DFT results

trigonal ordered VSe₀.₅Te₁.₅ (P3m1, #156) by LDA => calculated E_gap 0.00 eV
tetragonal Al₂YLaO₆ (I4̄2m, #121), under uniaxial strain of +1.6% in the [100] direction, other dimensions fixed by PBE => ⟨d_NN⟩ 2.017 angstrom, shortest Y–X distance (X in the first shell) 2.355 angstrom, longest Y bond length in the first coordination shell 2.355 angstrom
trigonal Sn₃Au₇Ag₂ (P3m1, #156) by r2SCAN (remark: doubtful: it includes the strain energy of another functional's geometry) => ΔH_f 0.01 eV/atom
SnSi3C4 (Amm2) by PBE => electron band mass 0.30 m₀
orthorhombic WTa (Cmmm, #65), ε_biax = -1.2% in the (100) plane by CHGNet 0.3.0 (machine-learned potential) (remark: without LO-TO splitting) => highest Γ-point phonon frequency 105 1/cm
CsCdCl3 (R3m), on the lattice of CsGeCl3 by HSE06@PBE => calculated E_g^dir 3.542 eV; vs experiment: unstrained CsCdCl3 (P63/mmc): optical gap = 4.75 eV (optical absorption)
Sn2S3Se, sheet, +6% uniaxial strain along a shortest lattice vector by MACE-MPA-0 (machine-learned potential) => total energy per atom referenced to zero strain 22.83 meV per atom, σ_2D (uniaxial, tensile positive) 2.829 N/m
rhombohedral Zr₂SrBaO₆ (R3m, #160), ε_biax = +1.5% in the (0001) plane by rigid-ion Morse (force field) (remark: doubtful) => total energy per atom referenced to zero strain 5.944 meV per atom, average in-plane stress (tensile positive) 4.280 GPa